Simulation summary

MgCdPbHgSe₄ (I4̄, No. 82) by vdW-DF3-opt1 -> calculated band gap 0.99 eV
Au-Ag-In compound AuAg₅In₂ (Pbam, No. 55) by PBEsol -> density of states within about 0.4 eV of the Fermi level 0.284 states/eV per atom
zirconium titanium platinum silicide (ZrTiPt₂Si₂) (P4̄m2, No. 115), point defect Ga(Si) (site 2 of 2), 1 in 8 by r2SCAN -> substitution energy 0.67 eV
silver manganese chromium sulfide (Ag₂MnCr₂S₆) (C2/m, No. 12), (010) slab, 5.1 Å film by HSE06 -> largest spin moment on one atom 3.640 μB
Sc-Co-Cu compound Sc₅Co₄Cu (P4/mmm, No. 123) by r2SCAN -> lattice constant a 3.086 Å, lattice constant c 16.07 Å, density 5.686 g/cm³, mean distance to the nearest neighbour 2.693 Å, shortest distance between two atoms 2.675 Å
Zn-Ga-Al compound ZnGa₃Al₁₂ (P4/mmm, No. 123), neutral point defect Va(Al) (site 1 of 5), 32-atom cell, from the pure elements by SevenNet-0 (machine-learned potential) -> formation energy 0.45 eV
Sn₄S₅Te₃ (P3m1, No. 156), point defect Cl(S) (site 4 of 5), 1 in 15 by rVV10 -> density of states within about 0.4 eV of the Fermi level 0.493 states/eV per atom
Co-Pt-Pd compound Co₅Pt₃Pd₂ (P4/mmm, No. 123), point defect Au(Co) (next to 4 Co, 4 Pd and 4 Pt), 10% Au by r2SCAN (remark: doubtful: the cells may be in different spin or electronic states, so their differences needn't come from the stated change) -> density of states within about 0.4 eV of the Fermi level 0.730 states/eV per atom, spin polarisation near the Fermi level -60.16 %, largest spin moment on one atom 2.250 μB
iron cobalt nitride (Fe₆Co₂N), thin film exposing the (101) face, about 8 Å thick (on the ordered crystal's own axes) by PBEsol+DMFT -> largest lasting moment of a d shell in the paramagnet 2.235 μB, largest instantaneous moment of a d shell 2.594 μB
Ni-Pt compound NiPt (I4₁/amd, No. 141) by LDA -> density of states within about 0.2 eV of the Fermi level 1.630 states/eV per atom, mean Fermi velocity 2.375 10⁵ m/s, spin polarisation near the Fermi level -26.51 %, largest spin moment on one atom 0.577 μB, magnetocrystalline anisotropy (positive for an easy axis) -0.092 meV/atom, magnetocrystalline anisotropy per volume (positive for an easy axis) -1.174 MJ/m³; vs observed: Ni0.5Pt0.5 (alloy, Fm-3m): ordered moment 0.28 μB (for Ni, magnetic diffuse neutron scattering)
Mg2Rh5B2Ge (P4/mbm), Ga substituting for Ge, 1 in 4 by r2SCAN -> lattice constant a 9.330 Å, lattice constant c 2.909 Å, mean distance from the doped site to its 8 nearest neighbours 2.570 Å, change in volume per atom -0.005 %
potassium strontium rhodium hydride (KSrRhH₆) (F4̄3m, No. 216), neutral point defect Va(Rh), 36-atom cell, from the pure elements by r2SCAN -> formation energy 4.90 eV
Pt-In compound Pt₂In₃ (C2/m, No. 12) by rSCAN -> density of states within about 0.4 eV of the Fermi level 0.227 states/eV per atom
WGe2 (I4/mmm) by r2SCAN -> lattice constant a 3.323 Å, lattice constant c 8.183 Å, density 12.10 g/cm³, mean distance to the nearest neighbour 2.671 Å, shortest distance between two atoms 2.657 Å; vs observed: a = 3.32, c = 8.192 Å (β, C11b MoSi2-type, high-pressure synthesised phase), density 12.1 g/cm³ (MoSi2 type, X-ray density, Ge-rich limit of homogeneity range, X-ray powder diffraction)
tantalum germanide (TaGe) (P2₁3, No. 198) by PBEsol -> density of states within about 0.4 eV of the Fermi level 0.379 states/eV per atom
tantalum tungsten nitride (TaWN) (P31m, No. 157), neutral point defect Va(N) (site 2 of 2), 27-atom cell by optB88-vdW -> density of states within about 0.4 eV of the Fermi level 0.532 states/eV per atom
ZnC (P-3m1) by LDA (remark: doubtful) -> density of states within about 0.4 eV of the Fermi level 0.185 states/eV per atom
Ba-Mg-Pt-Au compound BaMg₂PtAu (Fmm2, No. 42) by PBEsol -> lattice constant a 6.185 Å, lattice constant b 6.196 Å, lattice constant c 12.15 Å, density 8.245 g/cm³, mean distance to the nearest neighbour 2.847 Å, mean distance from Au to its 5 nearest neighbours 2.786 Å
SnGe₂SiTe₅S₃ (P1, No. 1) by MACE-MPA-0+D3(BJ) (machine-learned potential) -> transverse speed of sound in a polycrystal 1.584 km/s, elastic Debye temperature 171.0 K
Ta-Mo compound Ta₆Mo, thin film exposing the (101̄1) face, about 8 Å thick ({653} on the underlying cubic axes), with V for the outermost Ta by r2SCAN -> net magnetic moment 0.27 μB/atom
VMo3Ge5Si3 (Pm) by r2SCAN -> lattice constant a 6.249 Å, lattice constant b 3.365 Å, lattice constant c 8.525 Å
(112̄0) AlBN₂ surface (R3m, No. 160), 7.1 Å film by PBEsol -> electron affinity 2.88 eV
Pd-Ag-Sn compound Pd₂AgSn (Fm3̄m, No. 225), point defect Ni(Pd), 6.25% Ni by HSE06 -> density of states within about 0.4 eV of the Fermi level 0.285 states/eV per atom
CuNbO3 (P-1), Zn substituting for Cu, 1 in 6 by PBEsol -> net spin moment of the cell 1 μB, largest spin moment on one atom 0.197 μB
fergusonite LuNbO₄ (C2/c, No. 15), point defect Sr(Lu), 1 in 4 by HSE06 (remark: doubtful: it includes the strain energy of another functional's geometry) -> substitution energy 5.32 eV
Sr-Ir-Zn compound SrIrZn₂ (R3m, No. 160), point defect Mn(Ir), 1 in 8 by SevenNet-0 (machine-learned potential) -> substitution energy 1.23 eV
Ca2MgPd4Sb3 (P-4m2), neutral Pd vacancy (site 1 of 3), 30-atom cell by r2SCAN -> density of states within about 0.4 eV of the Fermi level 0.443 states/eV per atom
Zr-Cu compound ZrCu₃ (P6₃/mmc, No. 194), (0001) slab, 8.4 Å film by r2SCAN -> density of states within about 0.2 eV of the Fermi level 0.751 states/eV per atom
Au3Ag (Cmmm), Li substituting for Ag, 1 in 8 by GAM -> density of states within about 0.4 eV of the Fermi level 0.266 states/eV per atom
ScBi₂SbSe₆ (Cm, No. 8), 2D sheet, 1 layer by r2SCAN (remark: doubtful) -> ionization energy 5.88 eV
Rh-Ga-Al compound RhGa₄Al (I4/mcm, No. 140) by HSE06 -> bulk modulus 101 GPa
ZrTi2MoN2 (P2/m) by r²SCAN+SOC -> density of states within about 0.4 eV of the Fermi level 0.466 states/eV per atom